First-principles data

Compound	Symmetry	Theory	Mean density of states in a window of roughly ±0.4 eV centred on EF [states/eV per atom]	Spin polarization P close to the Fermi level [%]	Maximum site-projected spin moment [μB]	lab value
Co4N	Pm-3m	r2SCAN	0.869	-78.50	2.099	Co4N (Pm-3m): ordered moment 1.75 μB (film, for Co, 17 K, polarised neutron reflectivity at 0.5 T)